Task: estimate the BEEF-vdW result for BeAl$_6$O$_{10}$ [P2$_1$/c].
Answer: lattice parameter a 9.025 Å, b-axis length 13.980 Å, unit-cell parameter c 9.659 Å and angle between the a and c axes 90.03 deg

Q: What does LAK give for CsNbB$_2$O$_6$ [Pmn2$_1$]?
A: The lattice parameter a is 7.580 Å, the b-axis length is 4.040 Å and the unit-cell parameter c is 9.745 Å.
In experiments on it, a = 7.527, b = 3.988, c = 9.717 Å (diffraction, on the paper's own axes).

Q: What does r²SCAN+D3 give for GdMnO$_3$ [Pnma]?
A: The lattice parameter a is 5.803 Å, the b-axis length is 7.441 Å and the unit-cell parameter c is 5.313 Å.
As measured, it has a = 5.866, b = 7.431, c = 5.318 Å (diffraction, on the paper's own axes).

Q: What does revPBE give for PbFeO(BO$_3$) [Pnma]?
A: The lattice parameter a is 7.554 Å, the b-axis length is 6.075 Å and the unit-cell parameter c is 8.446 Å.
Experiment gives it a = 6.984, b = 5.974, c = 8.345 Å (diffraction, on the paper's own axes).

Task: estimate the vdW-DF2 result for tetragonal BaMoO$_4$.
Answer: lattice parameter a 5.731 Å and unit-cell parameter c 13.063 Å
As measured, it has a = 5.62, c = 12.82 Å (scheelite, X-ray diffraction).

Q: What does optB86b-vdW give for K4Nb2S11 [Pca21]?
A: The lattice parameter a is 13.105 Å, the b-axis length is 7.411 Å and the unit-cell parameter c is 17.822 Å.
When K4Nb2S11 (Pca21) is measured, a = 13.107, b = 7.471, c = 17.966 Å (293 K, diffraction, on the paper's own axes).

Task: estimate the r²SCAN+rVV10 result for Re2Al [I4/mmm].
Answer: lattice parameter a 2.978 Å and unit-cell parameter c 9.541 Å
As measured, it has a = 2.98, c = 9.58 Å (powder).

Task: estimate the DFT (r2SCAN) result for SmBiW$_2$O$_9$ [Pnma].
Answer: lattice parameter a 32.483 Å, b-axis length 5.675 Å and unit-cell parameter c 4.001 Å
Measurements on it find a = 32.38, b = 5.664, c = 3.996 Å (293 K, diffraction, on the paper's own axes).

Task: estimate the DFT (r2SCAN) result for LuFe$_2$O$_4$ [R$\bar{3}$m].
Answer: lattice parameter a 3.427 Å and unit-cell parameter c 24.921 Å
Experimentally, it has a = 3.437 Å ((1,1)-type).

Task: estimate the optB88-vdW result for K$_2$CuIn$_3$Se$_6$ [C2/c].
Answer: lattice parameter a 11.585 Å, b-axis length 11.590 Å, unit-cell parameter c 21.454 Å and angle between the a and c axes 97.99 deg

Task: estimate the r²SCANh result for Y3Fe5O12 [Ia-3d].
Answer: lattice parameter a 12.345 Å
In experiments on Y3Fe5O12 (Ia-3d), a = 12.38 Å (garnet, undoped).

Q: What does B3LYP give for EuCdGeS$_4$ [Ama2]?
A: The lattice parameter a is 10.601 Å, the b-axis length is 10.506 Å and the unit-cell parameter c is 6.566 Å.

Task: estimate the BEEF-vdW result for pyrite-type SiAs$_2$ [Pa$\bar{3}$].
Answer: lattice parameter a 6.127 Å
Measurements on SiAs2 (Pa-3) find a = 6.023 Å (diffraction).

Q: What does revPBE+D3 give for YCo$_3$B$_2$ [P6/mmm]?
A: The lattice parameter a is 4.949 Å and the unit-cell parameter c is 2.966 Å.
In experiments on it, a = 5.033 Å (298 K).

Task: estimate the MS2 result for NaOsO3 [Pnma].
Answer: lattice parameter a 5.367 Å, b-axis length 7.548 Å and unit-cell parameter c 5.310 Å
In the lab, NaOsO3 (Pnma) shows a = 5.384, b = 7.58, c = 5.328 Å (synchrotron powder XRD, on the paper's own axes).

Task: estimate the DFT (PBE) result for monoclinic NiP$_2$.
Answer: lattice parameter a 6.520 Å, b-axis length 5.609 Å, unit-cell parameter c 5.627 Å and angle between the a and c axes 119.47 deg
Experiment gives it a = 6.374, b = 5.616, c = 5.629 Å (single crystal, 100 K, single-crystal X-ray diffraction, on the paper's own axes).

Task: estimate the LAK result for orthorhombic LaFeO$_3$ [Pnma].
Answer: lattice parameter a 5.631 Å, b-axis length 7.936 Å and unit-cell parameter c 5.593 Å
Measurements on it find a = 3.92 Å (perovskite, on the paper's own axes).

Q: What does vdW-DF2 give for Bi$_3$(TeO$_6$)(BO$_3$) [P6$_3$]?
A: The lattice parameter a is 9.106 Å and the unit-cell parameter c is 5.917 Å.
Experimentally, it has a = 8.751, c = 5.898 Å (293 K, diffraction).

Q: What does SCAN give for rock-salt YSb?
A: The lattice parameter a is 6.198 Å.
Experiment gives it a = 6.165 Å (single crystal, 293 K, single-crystal X-ray diffraction).

Task: estimate the AM05 result for cubic perovskite KNbO$_3$.
Answer: lattice parameter a 3.992 Å
Experiment gives it a = 4.02 Å (perovskite, cubic perovskite cell).

Q: What does rev-vdW-DF2 give for Ag$_3$CuS$_2$ [I4$_1$/amd]?
A: The lattice parameter a is 8.352 Å and the unit-cell parameter c is 12.316 Å.
Experimentally, it has a = 8.633, c = 11.743 Å (jalpaite).

Task: estimate the AM05 result for filled skutterudite CeOs$_4$P$_{12}$.
Answer: lattice parameter a 8.026 Å
In experiments on it, a = 8.075 Å (skutterudite).

Task: estimate the r²SCAN+D4 result for Nd2Zr2O7 [Fd-3m].
Answer: lattice parameter a 10.689 Å
Measurements on Nd2Zr2O7 (Fd-3m) find a = 10.661 Å (pyrochlore).

Task: estimate the rev-vdW-DF2 result for Y$_5$Pb$_3$ [P6$_3$/mcm].
Answer: lattice parameter a 9.004 Å and unit-cell parameter c 6.595 Å

Q: What does PBE0 give for half-Heusler TiCoSb?
A: The lattice parameter a is 5.814 Å.
As measured, TiCoSb (F-43m) has a = 5.882 Å (half-Heusler, MgAgAs type, ceramic, 300 K, X-ray powder diffraction with Ge standard).

Task: estimate the HSE06+D3 result for BaV2O5(SeO3) [Pnma].
Answer: lattice parameter a 13.845 Å, b-axis length 5.324 Å and unit-cell parameter c 8.918 Å
Measurements on it find a = 13.929, b = 5.379, c = 8.985 Å (296 K, diffraction, on the paper's own axes).

Q: What does PBE+D3 give for KOs$_2$O$_6$ [Fd$\bar{3}$m]?
A: The lattice parameter a is 10.141 Å.
When it is measured, a = 10.107 Å.

Q: What does LAK give for CuN3 [I41/a]?
A: The lattice parameter a is 8.675 Å and the unit-cell parameter c is 5.818 Å.
When CuN3 (I41/a) is measured, a = 8.653, c = 5.594 Å.

Q: What does vdW-DF-cx give for Fe2P-type Pd$_2$Si?
A: The lattice parameter a is 6.476 Å and the unit-cell parameter c is 3.471 Å.
Experiment gives Pd2Si (P-62m) a = 6.48, c = 3.42 Å (C22).

Q: What does rev-vdW-DF2 give for B$_6$P [R$\bar{3}$m]?
A: The lattice parameter a is 5.987 Å and the unit-cell parameter c is 11.822 Å.
When it is measured, a = 5.984, c = 11.85 Å (rhombohedral).

Task: estimate the DFT (LDA) result for SnF$_4$ [I4/mmm].
Answer: lattice parameter a 4.042 Å and unit-cell parameter c 7.567 Å
In the lab, it shows a = 4.05, c = 7.93 Å (diffraction).

Task: estimate the SCAN result for filled skutterudite LaRu$_4$P$_{12}$.
Answer: lattice parameter a 8.053 Å
Experimentally, it has a = 8.06 Å (filled skutterudite).